Computed values

When Pb0.5Sr0.5TiO3 (alloy) is measured, the optical gap is 3.55 eV (film). With DFT-HSE06, we obtain for PbSrTi2O6 (space group P4mm) a theoretical band gap of 3.3 eV.
In the lab, WTe2 (6-layer polytype, Pmn21) shows a band gap of 0.03 eV (film, doped, 2 layers, 10 K, ARPES). With HSE06@PBE, we obtain for 2H-WTe2 (space group P63/mmc) a theoretical band gap of 1.2 eV.
With DFT-PBE, we obtain for HfSiC₂ (space group P6₃mc) a theoretical band gap of 1.1 eV.
As measured, unstrained SnZnCu2Se4 (tetragonal (kesterite or stannite), I-4) has a band gap of 0.95 eV (300 K, spectroscopic ellipsometry). With DFT-PBE, we obtain for kesterite SnZnCu₂Se₄ (space group I-4) (-0.75% uniaxial deformation along [001]) a theoretical band gap of 0.0 eV.
With SCAN, we obtain for Ga₃BAs₄ (space group R3m) (with the lattice vectors of Ga₃BP₄) a theoretical band gap of 0.3 eV.
With DFT-PBE, we obtain for InSc3N4 (space group Pmm2) (+2% biaxial strain in the (001) plane) a theoretical band gap of 1.3 eV.
With SCAN, we obtain for AuScGe (space group P6₃mc) ((11-20) in-plane biaxial strain of +2%) a theoretical band gap of 0.0 eV.
Calculations on SnInHgO₄ (space group Pmc2₁) with HSEsol yield a theoretical band gap of 0.0 eV.